Ho2Te5O13 (P-1): calculated and measured properties

Volume. Measurements give 15.29 Å³/atom (diffraction) and 15.31 Å³/atom (diffraction). Calculations give 14.89 Å³/atom with r2SCAN+rVV10.